{"formula": "BaMgZn2Al", "sg": "I4mm", "xc": "DFT-r2SCAN", "quadrupole coupling size (Mg) [MHz]": 1.50, "highest NQR line (Mg) [MHz]": 0.450, "field gradient Vzz (Zn) [×10²¹ V/m²]": 3.34, "field gradient's asymmetry (Zn)": 0.41, "quadrupole coupling size (Zn) [MHz]": 9.86, "highest NQR line (Zn) [MHz]": 2.87}
{"formula": "tetragonal GeO₂", "sg": "I4₁/amd", "experimental value": "GeO2 (P42/mnm): electronic permittivity 4.1 (in the basal plane); GeO2 (hexagonal, P3121): size of the birefringence 0.04; GeO2 (quartz, P3121): refractive index 1.735", "xc": "r2SCAN shifted to the HSE06 gap", "refractive index at long wavelengths": 1.85, "electronic permittivity": 3.42, "refractive index at 589 nm": 1.87, "birefringence at long wavelengths": 0.041, "birefringence at 589 nm": 0.041, "Abbe number": 54}
{"formula": "Ni4FeS4", "sg": "I-42m", "xc": "DFT-r2SCAN", "resistivity times mean free path along worst axis [×10⁻¹⁶ Ω m²]": 21.2, "spin polarisation of current [%]": 94}
{"formula": "orthorhombic UAgKTe₃", "sg": "Cmcm", "xc": "r2SCAN+rVV10", "hole mass (along c) [m_e]": 1.2, "hole mass (along a) [m_e]": 13, "hole mass (along b) [m_e]": 38}
{"formula": "tetragonal MnVTiN", "sg": "I4mm", "xc": "DFT-r2SCAN", "wavelength (dip in reflectance) [nm]": 490, "reflectance (dip in reflectance) [%]": 48}
{"formula": "monoclinic SnPt₂Ba₂", "sg": "C2/c", "xc": "DFT-r2SCAN", "mean Bader charge (Ba) [e]": 1.22, "mean Bader charge (Pt) [e]": -1.16, "mean Bader charge (Sn) [e]": -0.13}
{"formula": "orthorhombic InZn₅La₆", "sg": "Cmmm", "xc": "DFT-r2SCAN", "mean Bader basin volume (La) [Å³]": 26.0, "mean Bader basin volume (Zn) [Å³]": 27.4, "mean Bader basin volume (In) [Å³]": 34.3}
{"formula": "cubic Sn₃MnSr₄O₁₂", "sg": "Im3̄m", "case": "119Sn Mössbauer spectroscopy", "xc": "DFT-r2SCAN", "isomer shift against CaSnO3 or SnO2 (Sn) [mm/s]": -0.05, "quadrupole splitting (Sn) [mm/s]": -0.47, "field gradient Vzz (Sn) [×10²¹ V/m²]": 5.67, "field gradient's asymmetry (Sn)": 0.00}
{"formula": "tetragonal AgCuMg₂", "sg": "P4/mmm", "xc": "DFT-r2SCAN", "permittivity at 633 nm (ε1)": -17, "permittivity at 633 nm (ε2)": 21}
{"formula": "tetragonal IrMo", "sg": "P4/mmm", "experimental value": "IrMo (Pmma): band gap 0 eV (a metal, no gap)", "xc": "DFT-r2SCAN", "calculated band gap [eV]": 0.00}
{"formula": "tetragonal PuPb₄Te₅", "sg": "I4/mmm", "xc": "r2SCAN+rVV10", "magnetisation [T]": 0.20, "spin polarisation at Fermi level [%]": 36}
{"formula": "Ti2CrRh5", "sg": "Pbam", "xc": "DFT-r2SCAN", "net magnetic moment [μB per atom]": 0.34}
{"formula": "monoclinic Ba₂HIO₆", "sg": "Cm", "xc": "DFT-HSE06", "calculated band gap [eV]": 4.24}
{"formula": "Mg5Au", "sg": "P-62m", "xc": "DFT-r2SCAN", "absorption of a small sphere in water (400 to 700 nm) [μm²/μm³]": 6.8, "absorption of a small sphere in water (700 to 1350 nm) [μm²/μm³]": 2.2}
{"formula": "orthorhombic Al₃Ga₂Ba₃", "sg": "Cmcm", "xc": "DFT-r2SCAN", "mean Bader basin volume (Ba) [Å³]": 31.1, "mean Bader basin volume (Ga) [Å³]": 32.5, "mean Bader basin volume (Al) [Å³]": 27.1}
{"formula": "rhombohedral AgPt₃Sc₄", "sg": "R3̄m", "xc": "DFT-r2SCAN", "shear modulus [GPa]": 36.2, "Young's modulus [GPa]": 99.6, "Poisson ratio": 0.38, "density [g/cm³]": 9.98, "hydrostatic bulk modulus [GPa]": 133, "universal anisotropy index": 0.53}
{"formula": "tetragonal ZnPd₉Zr₂", "sg": "P4/mmm", "xc": "DFT-r2SCAN", "mean Bader charge (Zr) [e]": 1.82, "mean Bader charge (Pd) [e]": -0.46, "mean Bader charge (Zn) [e]": 0.52}
{"formula": "orthorhombic Sn₅Nb", "sg": "Pmma", "xc": "DFT-r2SCAN", "calculated band gap with spin-orbit coupling [eV]": 0.00}
{"formula": "monoclinic Ni₃Ba₄C₅", "sg": "C2/m", "xc": "DFT-r2SCAN", "formation energy [eV per atom]": -0.11}
{"formula": "orthorhombic CoRb₂Se₂", "sg": "Ibam", "xc": "r2SCAN+rVV10", "shear modulus [GPa]": 8.8, "Young's modulus [GPa]": 23.7, "Poisson ratio": 0.34, "density [g/cm³]": 4.16, "hydrostatic bulk modulus [GPa]": 24.9, "universal anisotropy index": 2.8}
{"formula": "trigonal Cd₂LiRb₃H₈", "sg": "P3̄m1", "xc": "DFT-r2SCAN", "field gradient Vzz (Li) [×10²¹ V/m²]": -0.021, "field gradient's asymmetry (Li)": 0.00, "quadrupole coupling size (Li) [MHz]": 0.021, "highest NQR line (Li) [MHz]": 0.010, "field gradient Vzz (Cd) [×10²¹ V/m²]": -8.45, "field gradient's asymmetry (Cd)": 0.00}
{"formula": "orthorhombic InLaSr₂Se₅", "sg": "Cmc2₁", "xc": "r2SCAN+rVV10", "mean Bader basin volume (Sr) [Å³]": 19.9, "mean Bader basin volume (La) [Å³]": 21.7, "mean Bader basin volume (In) [Å³]": 19.5, "mean Bader basin volume (Se) [Å³]": 35.2}
{"formula": "Ruddlesden-Popper Zn₂K₃F₇", "xc": "DFT-r2SCAN", "mean Bader basin volume (K) [Å³]": 18.5, "mean Bader basin volume (Zn) [Å³]": 8.3, "mean Bader basin volume (F) [Å³]": 14.3}
{"formula": "monoclinic Au₄AgMg", "sg": "C2/m", "xc": "DFT-r2SCAN", "electrons per atom (filled shells, Ag 4d)": 9.9, "band centre from the Fermi level (filled shells, Ag 4d) [eV]": -4.86, "electrons per atom (filled shells, Au 5d)": 9.8, "band centre from the Fermi level (filled shells, Au 5d) [eV]": -4.55}